First-principles data

## orthorhombic Cu1 Li1 O1 [Cmme]
MACE-MPA-0 (machine-learned potential) results
isotropic shear modulus μ (Hill approximation): 14.56 GPa
VRH Young's modulus: 40.90 GPa
maximum zone-centre phonon frequency ω_max of the modelled cell: 710.1 1/cm

## orthorhombic Pt1 Si2 Ti1 [Pmn21]
PET-OMAD-S (machine-learned potential) results
isotropic shear modulus μ (Hill approximation): 62.24 GPa
VRH Young's modulus: 166.2 GPa

## ZrC [P63/mmc]
PET-OMat-S (machine-learned potential) results
isotropic shear modulus μ (Hill approximation): 72.76 GPa
VRH Young's modulus: 190.7 GPa
measured: ZrC (B1, Fm-3m): Young's modulus 400 GPa; ZrC (Fm-3m): shear modulus 170 GPa (single crystal)

## rhombohedral Cd2 Ge1 O6 Sn1 [R3]
MACE-MPA-0 (machine-learned potential) results
isotropic shear modulus μ (Hill approximation): 74.52 GPa
VRH Young's modulus: 192.3 GPa
elastic tensor component C11: 298.2 GPa
elastic tensor component C12: 133.2 GPa
elastic tensor component C13: 91.95 GPa
elastic tensor component C33: 192.2 GPa

## B3 beryllium sulphide
PET-OMAD-S (machine-learned potential) results
isotropic shear modulus μ (Hill approximation): 62.56 GPa
VRH Young's modulus: 153.2 GPa
elastic tensor component C11: 151.3 GPa
elastic tensor component C12: 63.28 GPa
elastic tensor component C44: 79.15 GPa
Poisson's ratio (Hill): 0.224

## hexagonal tungsten disilicide [P6222]
PET-OMat-S (machine-learned potential) results
isotropic shear modulus μ (Hill approximation): 129.8 GPa
VRH Young's modulus: 324.1 GPa
elastic tensor component C11: 395.9 GPa
elastic tensor component C12: 84.33 GPa
elastic tensor component C13: 150.7 GPa
elastic tensor component C33: 368.9 GPa
measured: WSi2 (I4/mmm): shear modulus 204 GPa; WSi2 (tetragonal, I4/mmm): Young's modulus 438 GPa

## tetragonal Si9 Sn1 [I-4m2], in the unit cell of GeSi9
PET-OMAD-S (machine-learned potential) results
isotropic shear modulus μ (Hill approximation): 41.22 GPa
VRH Young's modulus: 108.8 GPa
elastic tensor component C11: 163.2 GPa
elastic tensor component C12: 58.79 GPa
elastic tensor component C13: 81.11 GPa
elastic tensor component C33: 136.0 GPa

## monoclinic Cr1 P8 V1 [C2]
PET-OMat-S (machine-learned potential) results
isotropic shear modulus μ (Hill approximation): 74.89 GPa
VRH Young's modulus: 183.3 GPa

## monoclinic Mg1 O7 Si2 Sn1 [C2]
SevenNet-l3i5 (machine-learned potential) results
isotropic shear modulus μ (Hill approximation): 63.97 GPa
VRH Young's modulus: 168.0 GPa

## cubic Ag1 Al1 Cu2 [Fm-3m]
PET-OMat-S (machine-learned potential) results
isotropic shear modulus μ (Hill approximation): 24.26 GPa
VRH Young's modulus: 68.12 GPa
elastic tensor component C11: 123.1 GPa
elastic tensor component C12: 115.6 GPa
elastic tensor component C44: 63.91 GPa
Poisson's ratio (Hill): 0.404

## trigonal In4 S1 Se3 [P3m1], P3m1 ordering, 0% unlike pairs
PET-MAD-S 1.6+D3(BJ) (machine-learned potential) results
isotropic shear modulus μ (Hill approximation): 16.01 GPa
VRH Young's modulus: 40.85 GPa
elastic tensor component C11: 72.08 GPa
elastic tensor component C12: 26.02 GPa
elastic tensor component C13: 13.45 GPa
elastic tensor component C33: 39.95 GPa

## Sc3GaN4 [Pmmm]
PET-MAD-S 1.6 (machine-learned potential) results
isotropic shear modulus μ (Hill approximation): 145.2 GPa
VRH Young's modulus: 353.1 GPa
Poisson's ratio (Hill): 0.216
speed of sound (longitudinal, polycrystalline): 8.981 km s⁻¹
S-wave velocity of the polycrystalline material: 5.405 km s⁻¹
elastic-constant Debye temperature T_D: 803.0 K

## orthorhombic As2 In3 P1 [Imm2]
GFN1-xTB (tight binding) results
isotropic shear modulus μ (Hill approximation): 17.28 GPa
VRH Young's modulus: 47.11 GPa
Poisson's ratio (Hill): 0.363
estimated Vickers hardness (empirical correlation): 2.609 GPa
speed of sound (longitudinal, polycrystalline): 3.905 km s⁻¹
S-wave velocity of the polycrystalline material: 1.808 km s⁻¹

## rhombohedral KNbO3 [R3m]
DFT-PBE results
isotropic shear modulus μ (Hill approximation): 29.52 GPa
VRH Young's modulus: 80.55 GPa
Poisson's ratio (Hill): 0.364
speed of sound (longitudinal, polycrystalline): 5.571 km s⁻¹
S-wave velocity of the polycrystalline material: 2.575 km s⁻¹
elastic-constant Debye temperature T_D: 363.4 K

## rhombohedral Na2 O6 Os1 Ta1 [R-3]
CHGNet 0.3.0 (machine-learned potential) results
isotropic shear modulus μ (Hill approximation): 50.90 GPa
VRH Young's modulus: 133.2 GPa
elastic tensor component C11: 196.6 GPa
elastic tensor component C12: 72.82 GPa
elastic tensor component C13: 83.17 GPa
elastic tensor component C33: 173.5 GPa

## 6R-calcium digermanide [R-3m]
MACE-MPA-0 (machine-learned potential) results
isotropic shear modulus μ (Hill approximation): 32.62 GPa
VRH Young's modulus: 81.74 GPa
elastic tensor component C11: 96.94 GPa
elastic tensor component C12: 29.02 GPa
elastic tensor component C13: 37.75 GPa
elastic tensor component C33: 93.37 GPa